Compound & Symmetry & System & Functional & Mean atomic volume [A^3/atom] & measured \\
\hline
La2NiZnSb4 & P-4m2 & - & GGA-PBE & 25.4 & - \\
NbO$_{4}$Sb & Cmmm, no. 65 & - & GGA-PBEsol & 13.2 & NbO4Sb (Pna21): volume 13.47 Å³/atom (diffraction) \\
AsBGaN & P$\bar{6}$m2, no. 187 & - & r²SCAN+D3(BJ) & 17.5 & - \\
Hf2Ti2CN3 & R3m & - & GGA-PBE & 10.9 & - \\
CsCl-type RhIn & Pm-3m & - & GGA-PBEsol & 16.3 & volume 16.32 Å³/atom (diffraction) \\
ordered Cd$_{0.875}$Zn$_{0.125}$Te & P3m1, no. 156 & - & Stillinger-Weber (force field) & 33.2 & - \\
Mg2CdZnO4 & C2/m & +1% biaxial strain in the (100) plane & CHGNet 0.3.0 (machine-learned potential) & 11.0 & - \\
CuPt-ordered Ga$_{0.5}$Al$_{0.5}$As & - & - & PET-OMAD-S+D3(BJ) (machine-learned potential) & 22.1 & - \\
BFe$_{2}$Ir$_{3}$ & P4$_{3}$32, no. 212 & - & GGA-PBE & 12.7 & - \\
ZrSnSe4 & Cmmm & - & GGA-PBEsol & 26.6 & - \\
Ga$_{5}$InS$_{6}$ & Cm, no. 8 & - & PET-MAD-S 1.6+D3(BJ) (machine-learned potential) & 22.1 & - \\
ilmenite-type MnGeO3 & R-3 & - & MACE-MPA-0 (machine-learned potential) & 11.1 & MnGeO3 (Pbca): volume 12.20 Å³/atom (diffraction) \\
ordered Zr$_{0.5}$Ti$_{0.5}$O$_{2}$ & P2/c, no. 13 & +1.2% (001) biaxial strain & rigid-ion Morse (force field) & 12.9 & - \\
C$_{5}$Nb$_{2}$Ta$_{2}$W & R$\bar{3}$m, no. 166 & +1% (0001) biaxial strain & GGA-PBEsol & 10.9 & - \\
WPtS2Se2 & C2/m & - & LDA & 19.3 & - \\
CMoTi & P3m1, no. 156 & [0001] axis strained uniaxially by +0.5% & GGA-PBE & 12.8 & - \\
Ba$_{4}$O$_{15}$PbTi$_{5}$ & P4/mmm, no. 123 & +2.25% (001) biaxial strain & GGA-PBE & 13.3 & - \\
Ag$_{2}$GeMgTe$_{4}$ & I$\bar{4}$, no. 82 & -0.8% (001) biaxial strain & PET-MAD-S 1.6 (machine-learned potential) & 31.8 & - \\
PtSe$_{4}$Zr & P2/m, no. 10 & pressurized to 3 GPa & PBE+D3(BJ) & 20.8 & - \\
ordered Ge$_{0.5}$Si$_{0.5}$O$_{2}$ & F$\bar{4}$3m, no. 216 & - & MACE-MPA-0 (machine-learned potential) & 19.2 & - \\
NbO$_{4}$Zr & P$\bar{4}$m2, no. 115 & - & PET-MAD-S 1.6 (machine-learned potential) & 10.9 & - \\
AlAs$_{3}$Ga$_{2}$ & Imm2, no. 44 & - & PBE+D3 & 23.3 & - \\
AlNbO$_{4}$ & P2$_{1}$/c, no. 14 & - & GGA-PBE & 9.6 & - \\
Fe2CoNi & P4mm & - & MACE-MPA-0 (machine-learned potential) & 11.5 & - \\
NbO$_{12}$Ti$_{5}$ & C2/m, no. 12 & -2.4% (001) biaxial strain & GFN1-xTB (tight binding) & 9.1 & - \\
NbO$_{4}$W & Cmmm, no. 65 & - & GGA-PBEsol & 11.3 & - \\
Fe$_{2}$Si$_{2}$Y & I4/mmm, no. 139 & - & vdW-DF-cx & 14.5 & - \\
Sb$_{2}$SnTe$_{4}$ & I$\bar{4}$m2, no. 119 & - & PET-OMAD-S (machine-learned potential) & 32.2 & Sb2SnTe4 (R-3m): volume 31.94 Å³/atom (diffraction) \\
Mg$_{4}$O$_{7}$Zn$_{3}$ & R3m, no. 160 & -0.5% (0001) biaxial strain & PET-OMat-S+D3(BJ) (machine-learned potential) & 9.5 & - \\
HfMoO$_{5}$ & Pmn2$_{1}$, no. 31 & pressurized to 6 GPa & GGA-PBEsol & 13.6 & - \\
Li2ZnCdP2 & P-4m2 & -1% uniaxial strain along [100] & GGA-PBE & 17.4 & - \\
ZrRuBi & P-62m & at 2 GPa & GGA-PBEsol & 19.4 & - \\